Computed values

- orthorhombic BaEr<sub>2</sub>NiO<sub>5</sub> in Immm, #71: r²SCAN highest spin moment of any atom 2.956 μ_B; vs expt.: ordered moment 7.9 μB (for Er, 4 K, neutron powder diffraction)
- Ir<sub>2</sub>O<sub>2</sub>F<sub>3</sub>, thin (001)-oriented layer, about 11 Å thick (on the ordered crystal's own axes), with Cl for the outermost F: HSE03 highest spin moment of any atom 0.903 μ_B
- (100)-oriented orthorhombic AgCuF<sub>3</sub> surface in Pnma, #62, 5.5 Å film: HISS (remark: doubtful) highest spin moment of any atom 0.843 μ_B
- VO2 in Cmcm, (110) surface, 4.7 Å film: r²SCAN highest spin moment of any atom 1.531 μ_B
- trigonal TbAl<sub>2</sub>Ge<sub>2</sub> in P-3m1, #164: HISS highest spin moment of any atom 5.538 μ_B
- (10-10)-oriented hexagonal Y<sub>2</sub>Fe<sub>3</sub>Si surface in P6<sub>3</sub>/mmc, #194, 4.4 Å film: r²SCAN (remark: doubtful: the result may have an error that comes from the set-up or the analysis) highest spin moment of any atom 2.727 μ_B
- LiMnF4 in P21/c, (010) surface, 4.6 Å film: GGA-PBEsol highest spin moment of any atom 3.245 μ_B
- NaLiH2S2 in C2, As substituting for S, 1 in 8: r²SCAN+rVV10 (remark: doubtful: the result may have an error that comes from the set-up or the analysis) highest spin moment of any atom 0.100 μ_B
- orthorhombic MgCr<sub>2</sub>O<sub>4</sub> in Cmcm, #63: mBEEF (remark: not the ground state) highest spin moment of any atom 2.916 μ_B; vs expt.: MgCr2O4 (I41/amd): ordered moment 1.94 μB (for Cr, neutron diffraction)
- (11-20)-oriented trigonal BaOsCoO<sub>6</sub> surface in P312, #149, 7.6 Å film: PBEsol+U highest spin moment of any atom 2.793 μ_B
- rhombohedral RbCl in R3m, #160, substitutional sulfur on the chlorine site (site 2 of 2), 12.5% S: GGA-PBEsol (remark: doubtful: differences from other cells or methods may come from unequal k-meshes, smearings or other settings) highest spin moment of any atom 0.818 μ_B
- NpRu2Si2 in I4/mmm, (100) surface, 4.1 Å film: LDA (remark: doubtful: the result may have an error that comes from the set-up or the analysis) highest spin moment of any atom 3.286 μ_B
- (11-20)-oriented trigonal Eu<sub>2</sub>O<sub>2</sub>S surface in P-3m1, #164, 3.8 Å film: HISS (remark: doubtful: differences from other cells or methods may come from unequal k-meshes, smearings or other settings) highest spin moment of any atom 5.915 μ_B
- (100)-oriented tetragonal KMnCl<sub>3</sub> surface in P4/mbm, #127, 3.4 Å film: HSE03 (remark: not the ground state) highest spin moment of any atom 4.569 μ_B
- SrCuMnTe3 in P21/m: HSE highest spin moment of any atom 4.346 μ_B
- (100)-oriented monoclinic SrV<sub>3</sub>O<sub>8</sub> surface in C2/m, #12, 4.3 Å film: SOGGA highest spin moment of any atom 0.515 μ_B
- Ta2VO6 in C2/m, Cl substituting for O (next to 1 Ta), 1 in 24: r²SCAN highest spin moment of any atom 2.352 μ_B
- (11-20)-oriented trigonal InZnVF<sub>6</sub> surface in P312, #149, 8.0 Å film: GGA-PBEsol highest spin moment of any atom 1.617 μ_B
- rhombohedral Na<sub>3</sub>MoO<sub>3</sub>F<sub>3</sub> in R3, #146, neutral vacant fluorine site, 30-atom cell: DSH (remark: doubtful: the result may have an error that comes from the set-up or the analysis) highest spin moment of any atom 0.435 μ_B
- CaMnF6 in C2/m, (100) surface, 7.8 Å film: optPBE-vdW highest spin moment of any atom 2.645 μ_B
- trigonal Li<sub>2</sub>CrO<sub>2</sub>F in P-3m1, #164: GGA-PBEsol (remark: not the ground state) highest spin moment of any atom 2.528 μ_B
- tetragonal U<sub>4</sub>Te<sub>3</sub>O<sub>4</sub> in I4/mmm, #139: PBEsol+SOC highest spin moment of any atom 2.072 μ_B, maximum magnitude of the site-projected orbital moment 1.744 μ_B
- rhombohedral CsTbS<sub>2</sub> in R-3m, #166: GGA-PBEsol highest spin moment of any atom 5.864 μ_B
- X1-La<sub>2</sub>SiO<sub>5</sub>, substitutional hafnium on the lanthanum site (7-fold site), 1 in 8: r²SCAN+D3(BJ)-ATM (remark: doubtful: the result may have an error that comes from the set-up or the analysis) highest spin moment of any atom 0.071 μ_B